Computed values

Crystal; Symmetry; Case; Method; Remark; Result; observed
Au₂CuIn; I4/mmm, no. 139; -; r2SCAN; -; "lattice parameter along the a axis 4.227 Å; lattice constant c 7.599 Å; ρ_calc 14.00 g/cc; average nearest-neighbor distance 2.842 Å"; -
GaAlSb₂; P4̄m2, no. 115; P-4m2 order with 67% unlike pairs; HSE06; -; "lattice parameter along the a axis 4.352 Å; lattice constant c 18.46 Å; ρ_calc 4.847 g/cc; average nearest-neighbor distance 2.664 Å"; -
beta-WSi₂; -; +1.6% uniaxial strain along [1-100]; r2SCAN; -; "lattice parameter along the a axis 4.635 Å; lattice constant c 6.579 Å; ρ_calc 9.853 g/cc; average nearest-neighbor distance 2.556 Å; shortest W–neighbor distance in the first coordination shell 2.569 Å; maximum first-shell W–neighbour separation r_max 2.717 Å"; "unstrained WSi2 (CrSi2 type (C40), P6222): density = 10.12 g/cm³ (X-ray density); unstrained WSi2 (hexagonal C40, P6222): a = 4.61, c = 6.415 Å"
Ga₅NPAs₃; Cm, no. 8; at 4 GPa; HSE06; -; "lattice parameter along the a axis 12.49 Å; cell parameter along the b axis 3.776 Å; lattice constant c 9.228 Å; ρ_calc 5.459 g/cc; average nearest-neighbor distance 2.209 Å; shortest N–neighbor distance in the first coordination shell 1.953 Å"; -
Cu₂PdSn; R3m, no. 160; at 2.5 GPa; PBEsol; -; "lattice parameter along the a axis 4.328 Å; lattice constant c 21.23 Å; ρ_calc 10.19 g/cc; average nearest-neighbor distance 2.573 Å; mean distance between the Pd site and its first-shell neighbors 2.790 Å"; -
Ca₂NF; Fd3̄m, no. 227; -; r2SCAN; -; "lattice parameter along the a axis 9.951 Å; ρ_calc 3.051 g/cc; average nearest-neighbor distance 2.441 Å"; -
C₁₆H₁₀HgN₄S₄; C2, no. 5; at 3 GPa; HSE06+D3; -; "lattice parameter along the a axis 22.38 Å; cell parameter along the b axis 4.602 Å; lattice constant c 7.777 Å; ρ_calc 2.590 g/cc; average nearest-neighbor distance 1.255 Å; shortest S–neighbor distance in the first coordination shell 1.628 Å"; C16H10HgN4S4 (C2): a = 23.066, b = 5.003, c = 8.022 Å (single crystal, 105 K, single-crystal diffraction, on the paper's own axes)
Si7C; Pm; +2% biaxial strain in the (100) plane; r2SCAN; -; "lattice parameter along the a axis 6.004 Å; cell parameter along the b axis 3.694 Å; lattice constant c 6.459 Å; ρ_calc 2.418 g/cc; average nearest-neighbor distance 2.156 Å; shortest Si–neighbor distance in the first coordination shell 1.949 Å"; -
Mo3RuCN; Imm2; -; r2SCAN; -; "lattice parameter along the a axis 4.167 Å; cell parameter along the b axis 4.184 Å; lattice constant c 8.275 Å; ρ_calc 9.552 g/cc; average nearest-neighbor distance 2.095 Å; shortest Ru–neighbor distance in the first coordination shell 2.099 Å"; -
BaPbAu2As2; P-3m1; +0.8% biaxial strain in the (11-20) plane; r2SCAN; -; "lattice parameter along the a axis 4.509 Å; lattice constant c 8.836 Å; ρ_calc 9.549 g/cc; average nearest-neighbor distance 2.843 Å; shortest Au–neighbor distance in the first coordination shell 2.602 Å; maximum first-shell Au–neighbour separation r_max 2.608 Å"; -
fcc Ti; -; -; PBEsol; -; "lattice parameter along the a axis 4.052 Å; ρ_calc 4.780 g/cc; average nearest-neighbor distance 2.865 Å"; "Ti (fcc, Fm-3m): a = 4.116 Å (film, nanostructure, nanocrystalline, ECR plasma sputtered on NaCl, X-ray and electron diffraction); Ti (α, hexagonal, P63/mmc): density = 4.5 g/cm³"
BaSrZr₂O₆; R3m, no. 160; -; PBEsol; -; "lattice parameter along the a axis 5.873 Å; lattice constant c 14.45 Å; ρ_calc 5.810 g/cc; average nearest-neighbor distance 2.202 Å; shortest Sr–neighbor distance in the first coordination shell 2.702 Å; maximum first-shell Sr–neighbour separation r_max 2.702 Å"; -
KSnTe₂; I4/mcm, no. 140; -; r2SCAN; -; "lattice parameter along the a axis 8.689 Å; lattice constant c 7.507 Å; ρ_calc 4.840 g/cc; average nearest-neighbor distance 3.130 Å"; -
Sn4CSi3; Amm2; +1% biaxial strain in the (001) plane; r2SCAN; -; "lattice parameter along the a axis 4.111 Å; cell parameter along the b axis 8.311 Å; lattice constant c 11.50 Å; ρ_calc 4.829 g/cc; average nearest-neighbor distance 2.329 Å; shortest C–neighbor distance in the first coordination shell 2.251 Å"; -
TiCo₂IrSi₅; P3m1, no. 156; -; r2SCAN; -; "lattice parameter along the a axis 3.867 Å; lattice constant c 9.703 Å; ρ_calc 6.585 g/cc; average nearest-neighbor distance 2.331 Å; shortest Ti–neighbor distance in the first coordination shell 2.385 Å; maximum first-shell Ti–neighbour separation r_max 2.741 Å"; -
Mn₆CO₂; P3̄1m, no. 162; at 10 GPa; PBEsol; -; "lattice parameter along the a axis 4.730 Å; lattice constant c 4.363 Å; ρ_calc 7.338 g/cc; average nearest-neighbor distance 1.898 Å; O-site bond length averaged over the 6 nearest neighbours 1.955 Å"; -
CeCoSb₂; P4/nmm, no. 129; -1.6% biaxial strain in the (110) plane; PBEsol; -; "lattice parameter along the a axis 4.299 Å; lattice constant c 9.211 Å; ρ_calc 8.637 g/cc; average nearest-neighbor distance 2.781 Å; shortest Co–neighbor distance in the first coordination shell 2.543 Å; maximum first-shell Co–neighbour separation r_max 2.543 Å"; -
Cu6Ge; R-3m; at 4 GPa; r2SCAN; -; "lattice parameter along the a axis 4.045 Å; lattice constant c 17.37 Å; ρ_calc 9.185 g/cc; average nearest-neighbor distance 2.451 Å; shortest Ge–neighbor distance in the first coordination shell 2.480 Å; maximum first-shell Ge–neighbour separation r_max 2.487 Å"; -
Ca₂RhZnO₆; C2/m, no. 12; at 10 GPa; r2SCAN; -; "lattice parameter along the a axis 9.229 Å; lattice constant c 5.455 Å; ρ_calc 5.243 g/cc; average nearest-neighbor distance 1.984 Å; shortest Rh–neighbor distance in the first coordination shell 1.903 Å; maximum first-shell Rh–neighbour separation r_max 1.906 Å"; -
TiNi4Zn2Ge; P4/mmm; P4/mmm order with 33% unlike pairs; r2SCAN; -; "lattice parameter along the a axis 4.068 Å; lattice constant c 5.816 Å; ρ_calc 8.384 g/cc; average nearest-neighbor distance 2.497 Å"; -
L21 NbCo₂Al; -; at 4 GPa; PBEsol; -; "lattice parameter along the a axis 5.854 Å; ρ_calc 7.870 g/cc; average nearest-neighbor distance 2.535 Å; shortest Co–neighbor distance in the first coordination shell 2.535 Å; maximum first-shell Co–neighbour separation r_max 2.535 Å; volumetric strain -1.815 %"; NbCo2Al (L2_1, Fm-3m) at ambient pressure: a = 5.935 Å
Cs₂SiF₂Br₂Cl₂; Fmmm, no. 69; -; HSE06; doubtful: two programs disagree under PBEsol; "lattice parameter along the a axis 10.30 Å; cell parameter along the b axis 10.21 Å; Si-site bond length averaged over the 2 nearest neighbours 1.648 Å"; -
WV₃O₈; Cmmm, no. 65; -1% biaxial strain in the (001) plane; r2SCAN; -; "lattice parameter along the a axis 6.410 Å; cell parameter along the b axis 6.501 Å; lattice constant c 5.889 Å; ρ_calc 6.288 g/cc; average nearest-neighbor distance 1.917 Å; shortest W–neighbor distance in the first coordination shell 1.926 Å"; -
Sb₄Ta₂O₁₁; P1̄, no. 2; +1.5% biaxial strain in the (001) plane; r2SCAN; -; "lattice parameter along the a axis 6.763 Å; cell parameter along the b axis 7.668 Å; lattice constant c 10.01 Å; ρ_calc 6.676 g/cc; average nearest-neighbor distance 1.973 Å; shortest Sb–neighbor distance in the first coordination shell 1.984 Å"; -